First-principles data

| Compound | Symmetry | System | observed | Method | Remark | Result |
|---|---|---|---|---|---|---|
| PbSn2S2Se | No. 36 | (110) face, 5.7 Å film | - | hybrid DFT (HSE06) | - | IP 5.27 eV |
| MgYPt2 | No. 123 | - | - | HSE12+SOC | doubtful | average band velocity magnitude at E_F 10.49 10⁵ m/s |
| V4Rh5 | - | slab cut parallel to the (100) plane, about 8 Å thick ({110} on the underlying cubic axes), with Co for the outermost Rh | - | DFT-PBEsol | - | net magnetization 0.09 μ_B/atom |
| Nb4AuSiC2 | P-6m2 | neutral C vacancy, 32-atom cell, from the pure elements | - | DFT-PBEsol | - | formation energy 2.39 eV |
| Y5PtZn4 | P4/mmm | (110) surface, 5.0 Å film | - | hybrid DFT (HSE06) | doubtful: it includes the strain energy of another functional's geometry | surface energy γ 1.19 J/m2 |
| Hf2GeN | No. 194 | - | - | hybrid DFT (HSE06) | - | mean density of states in a window of roughly ±0.2 eV centred on E_F 0.286 states/eV per atom |
| Ba3Cd4Au4 | No. 71 | - | - | DFT-PBEsol | - | mean density of states in a window of roughly ±0.4 eV centred on E_F 0.506 states/eV per atom |
| TiIrP | No. 157 | Te at the P position (Te_P) (9-fold site), 1 in 9 | - | DFT-PBEsol | - | substitutional energy 2.90 eV |
| TiTa3NbC5 | No. 8 | neutral Ta vacancy (V_Ta) (site 3 of 3), 30-atom cell, from the pure elements | - | DFT-PBEsol | - | formation energy 5.20 eV |
| TiTa2 | I4/mmm | (110) surface, 7.0 Å film | - | DFT (r2SCAN) | - | surface energy γ 2.32 J/m2 |
| Zr3Pd2Pt2As4 | Fmm2 | - | - | DFT (r2SCAN) | - | effective mass of electrons 0.40 m0 |
| RuTlOCl4 | - | neutral Ru vacancy (V_Ru) in a sheet, 28-atom cell, from the pure elements | - | DFT (r2SCAN) | - | formation energy 5.58 eV |
| Mg5Pt6Al | No. 71 | - | - | SevenNet-0 (machine-learned potential) | - | shear modulus (VRH average) 26.53 GPa; aggregate Young's modulus Y (VRH) 74.46 GPa; ν_H 0.404; polycrystalline P-wave velocity 3.755 km/s; transverse sound velocity v_t of the polycrystalline aggregate 1.510 km/s; θ_D^el 203.4 K |
| BiSb2GaSe6 | - | sheet | - | hybrid DFT (HSE06) | doubtful | IP 5.68 eV |
| MgSc2Zn | No. 99 | (110) face, 6.6 Å film | - | AM05 | - | work function 2.59 eV |
| Cd2Ge2PBi3 | No. 5 | - | - | AM05 | - | computed band-gap energy 0.00 eV |
| Ga2SiS | I-42d | (110) surface, 11.7 Å film | - | BEEF-vdW | - | IP 5.39 eV |
| Mo6RhPb | Pm-3 | - | - | DFT (r2SCAN) | - | volume 16.2 A^3/atom |
| BaSrMg2Bi4 | No. 107 | Sb at the Bi position (Sb_Bi) (site 2 of 3), 1 in 20 | - | PET-OMat-S (machine-learned potential) | - | substitutional energy -0.37 eV |
| Fr4ClBr3 | No. 221 | S at the Br position (S_Br), 1 in 12 | - | hybrid DFT (HSE06) | doubtful | highest spin moment of any atom 0.901 μ_B |
| ScPdSi | No. 187 | (11-20) face, 6.3 Å film | bulk ScPdSi (Pnma): band gap = 0 eV (a metal, no gap) | hybrid DFT (HSE06) | - | computed band-gap energy 0.00 eV |
| SnGe3 | P2/m | (100) surface, 13.6 Å film, hydrogen-capped | - | WC | doubtful: a label or description may not fit the structure that was computed | work function 4.18 eV |
| Hf2ZrTiS8 | No. 1 | N at the S position (N_S) (site 8 of 8), 1 in 16 | - | SevenNet-0+D3(BJ) (machine-learned potential) | - | substitutional energy 1.44 eV |
| VPd7 | No. 139 | (100) face, 3.9 Å film | - | DFT (r2SCAN) | - | mean density of states in a window of roughly ±0.2 eV centred on E_F 0.798 states/eV per atom |